Crystal, Symmetry, System, Functional, Remark, Formation energy [eV/atom], measured
Hg₂PbSe₆Zn₃, "Cm, No. 8", -, PET-MAD-S 1.6 (machine-learned potential), -, -0.57, -
triclinic CaGe₂O₅, -, -, MACE-MPA-0 (machine-learned potential), doubtful, -2.24, -
ZrPtSb2Br2, Pm, -, PBE, doubtful: it includes the strain energy of another functional's geometry, -0.55, -
CHf₂N, "C2/m, No. 12", -, PBE, -, -1.39, -
ruthenium(IV) sulfide (RuS₂), "Pnnm, No. 58", -, PBE, -, -0.54, RuS2 (Pa-3): formation enthalpy -48.1 kcal/mol (298 K)
orthorhombic palladium disulfide, -, -, r²SCAN+rVV10, -, -0.42, formation enthalpy -0.27 eV/atom (298 K)
ordered Ta₀.₅Nb₀.₅As₀.₅P₀.₅, "Imm2, No. 44", -, PBE, doubtful: it includes the strain energy of another functional's geometry, -0.79, -
ordered Cd₀.₂₅Mg₀.₅Zn₀.₂₅O, "Amm2, No. 38", -, PBE, doubtful: it includes the strain energy of another functional's geometry, -1.86, -
AlAs₃In₅P₂Sb, "P1, No. 1", -, r²SCAN, -, -0.38, -
vanadium(IV) selenide (VSe₂), "P3̄m1, No. 164", "two-dimensional (2D) nanosheet, 1L", vdW-DF-cx, not the ground state; doubtful: it includes the strain energy of another functional's geometry, -0.64, -
Cu₂HO₅P, "Pnnm, No. 58", -, r²SCAN, doubtful: it includes the strain energy of another functional's geometry, -1.49, "formation enthalpy -1384 kJ/mol (powder, 298.15 K, acid-solution calorimetry in 5 N HCl)"
rutile titanium(IV) oxide, -, -, LDA, doubtful: it includes the strain energy of another functional's geometry, -3.45, "formation enthalpy -912 kJ/mol (rutile, 298 K)"
MnP-type platinum monogermanide, -, -, PBEsol, -, -0.51, formation enthalpy -91 kJ/mol (by direct synthesis calorimetry)
Sc2InGaAl2N6, Amm2, -, PBEsol, doubtful: it includes the strain energy of another functional's geometry, -1.01, -
AgInTe₂, "P4̄2₁m, No. 113", -, PET-OMAD-S (machine-learned potential), -, -0.11, AgInTe2 (I-42d): formation enthalpy -123 kJ/mol
ordered In₀.₅Ga₀.₅Sb, "C2, No. 5", -, r²SCAN+rVV10, -, -0.19, -